NiC3P4 (space group I-42m) / MACE-MPA-0 (machine-learned potential) (remark: without LO-TO splitting) / ω$_{max}$(Γ): 435 cm^-1
Hf$_{2}$CSn MAX phase / DFT-r2SCAN (remark: without LO-TO splitting) / ω$_{max}$(Γ): 582 cm^-1
tetragonal BaTiO$_{3}$ (space group P4mm), +3% biaxial strain parallel to (100), zero out-of-plane strain / DFT-PBEsol (remark: without LO-TO splitting) / ω$_{max}$(Γ): 571 cm^-1; vs experiment: unstrained BaTiO3 (tetragonal perovskite, P4mm): highest zone-centre phonon = 520 cm⁻¹ (powder, 300 K, Raman spectroscopy)
PbGa9 (space group C2) / PET-OMAD-S (machine-learned potential) (remark: without LO-TO splitting) / ω$_{max}$(Γ): 185 cm^-1